Simulation summary

Task: estimate the GGA-PBE result for the (10-10) surface of Sc2VN3 (P-3m1) (5.3 Å film).
Answer: workfunction 2.98 eV

Q: What does vdW-DF give for a thin (100)-oriented layer of CoCuAl (thickness of about 7 Å, with substitution of the outermost Al by In)?
A: The magnetic moment per atom is 0.17 μB/atom.

Task: estimate the r²SCAN result for the (100) surface of Mg5S3Te2 (I-4m2) (8.6 Å film).
Answer: valence band maximum below the vacuum level 5.68 eV

Task: estimate the PBE+D3 result for a two-dimensional structure of 1T-SnSSe (layer count 1) (remark: doubtful).
Answer: electron affinity χ 5.27 eV

Q: What does LDA give for AlGa2N3 (Fmm2, No. 42)?
A: The calculated VBM–CBM gap is 1.04 eV.
As measured, AlGa2N3 (alloy, P63mc) has a band gap of 4.09 eV (film, photoluminescence peak).

Task: estimate the HSE result for a two-dimensional structure of CrCl3.
Answer: electron affinity χ 4.28 eV

Q: What does GGA-PBE give for a neutral vacant Sc site in ScAl2N3 (P3m1, No. 156) (24-atom simulation cell)?
A: The calculated widest gap in the density of states around EF is 1.688 eV and the calculated HOMO-LUMO energy gap ΔEHL is 0.049 eV.

Q: What does r2SCAN+D3(BJ) give for Ag replacing Ge in MgGePb2N4 (I-4, No. 82) (sublattice concentration 1/4) (remark: doubtful: it includes the strain energy of another functional's geometry)?
A: The energy of substitution is 3.81 eV.

Q: What does GGA-PBE give for the (100) face of IrCo2Pt (I-4m2, No. 119) (5.5 Å thick layer)?
A: The N(E) within ~0.2 eV of EF is 1.726 states/eV per atom, the near-EF spin polarization is -42.27 % and the largest local spin magnetic moment μ_spin is 1.892 μB.

Task: estimate the GGA-PBEsol result for a neutral vacant N site (site 8 of 8) in ordered Sn0.5Ge1.5SiN4 (Pm, No. 6) (28-atom supercell, elemental reference states).
Answer: formation energy E_f 4.13 eV

Q: What does HSE give for the (100) face of PNbS4 (I-4, No. 82) (8.4 Å thick layer) (remark: doubtful: the cells may differ in a second way, such as a distortion that only some of them made, so their differences needn't come from the stated change)?
A: The valence band maximum below the vacuum level is 6.35 eV.

Task: estimate the HSEsol result for a two-dimensional structure of ordered CrOBr0.75Cl0.25.
Answer: largest local spin magnetic moment μ_spin 2.463 μB

Task: estimate the PBE+D3(BJ) result for a two-dimensional structure of Bi2Sb2As3Br3 (Cm, No. 8) (2L).
Answer: N(E) within ~0.2 eV of EF 0.243 states/eV per atom

Q: What does r²SCAN give for Li2TaNbO6 (R3) (remark: doubtful: it includes the strain energy of another functional's geometry)?
A: The enthalpy of formation is -2.92 eV per atom.

Q: What does SevenNet-0 (machine-learned potential) give for the (11-20) face of AlYO3 (P3m1, No. 156) (9.9 Å thick layer)?
A: The surface formation energy is -0.14 J/m².

Task: estimate the r²SCAN result for Zn replacing Ga (site 1 of 6) in Ga6PAs5 (P3m1, No. 156) (sublattice concentration 1/18).
Answer: a-axis lattice constant 3.960 Å, c-axis lattice parameter 19.67 Å, average distance from the dopant site to its 4 nearest neighbors 2.416 Å and change in average atomic volume -0.301 %

Task: estimate the LDA result for the (110) face of YAlSi (Cmcm, No. 63) (14.9 Å thick layer) (remark: doubtful: it includes the strain energy of another functional's geometry).
Answer: surface formation energy 1.72 J/m²

Task: estimate the GGA-PBEsol result for the (001) face of orthorhombic PdGe (9.3 Å thick layer).
Answer: workfunction 4.57 eV

Q: What does GGA-PBE give for a neutral vacant C site (next to 2 Mo, 1 Nb and 3 Zr) in Zr2NbMoC4 (C2/m, No. 12) (32-atom simulation cell)?
A: The N(E) within ~0.4 eV of EF is 0.352 states/eV per atom.

Q: What does GGA-PBEsol give for O replacing N (next to 6 Nb) in TaNb2N3 (P-6m2, No. 187) (16.7% O doping) (remark: doubtful)?
A: The N(E) within ~0.4 eV of EF is 0.239 states/eV per atom.

Q: What does GGA-PBE give for ordered In0.5Ga0.25Al0.25Sb0.5As0.5 (Pmm2, No. 25)?
A: The enthalpy of formation is -0.21 eV per atom.

Q: What does r²SCAN give for S replacing N (next to 1 Ge and 3 Si) in GeSi2N4 (Imma, No. 74) (sublattice concentration 1/16)?
A: The energy of substitution is 4.22 eV.

Q: What does LDA give for a two-dimensional structure of Mo2ReS5Se (Cm, No. 8) (2L)?
A: The energy of cleavage is 0.39 J/m².

Q: What does PET-OMAD-S (machine-learned potential) give for ordered In2.5Al0.5BP4 (Pm, No. 6)?
A: The bulk elastic modulus is 77 GPa.